Calculated properties

With r²SCAN, we obtain for the Ge$_2$Pt$_5$Sr(121) surface (No. 71) a work function Φ of 4.38 eV.
Calculations on ordered GaSb$_{0.25}$P$_{0.75}$ (No. 186) with r²SCAN+rVV10 yield an enthalpy of formation of -0.38 eV atom⁻¹.
With r²SCAN, we obtain for Lu$_2$O$_7$Si$_2$ (No. 92) a bulk elastic modulus of 171 GPa.
Calculations on Sr₅MgP₂F (I4/mcm) with r²SCAN yield a maximum local moment m$_{max}$ of 0.53 μB, a magnetisation μ$_{0M}$ of 0.00 T and a lowest energy among non-FM spin configurations, referenced to FM of -146.7 meV per magnetic atom.
As measured, CdSnO3 (Pnma) has an optical gap of 3.0 eV (at an unstated temperature). Calculations on CdSnO3 (Pnma) with HSE yield a computed E$_g$ of 2.57 eV.
With r²SCAN, we obtain for the (010) surface of Ta3Co2PtAu (Cmmm) a work function Φ of 5.17 eV.
Calculations on C$_3$Ge$_2$Ti$_4$ (No. 166) with r²SCAN yield a mean specific surface energy of the Wulff polyhedron of 1.61 J/m², a flatness of the equilibrium crystal shape of 1.14, an elongation of the equilibrium crystal shape of 1 and a formation energy at a particle size of 5 nm of -0.637 eV atom⁻¹.
Calculations on LaO$_4$Y$_2$ (No. 166) with r²SCAN+rVV10 yield a bulk elastic modulus of 148 GPa.
Calculations on Al$_7$N$_6$O$_2$Rb (No. 62) with HSE yield a computed smallest direct band-gap energy E$_g$,dir of 4.81 eV.
Calculations on the Be$_6$MgN$_4$(10-10) surface (No. 164) with r²SCAN yield a work function Φ of 1.78 eV.
Calculations on Ag$_{23}$As$_7$BInS$_{32}$ (No. 1) with r²SCANh yield a volume of 22.3 Å3/atom.
Calculations on TbYB4 (P6/mmm) with r²SCAN+rVV10 yield an enthalpy of formation of -0.65 eV atom⁻¹.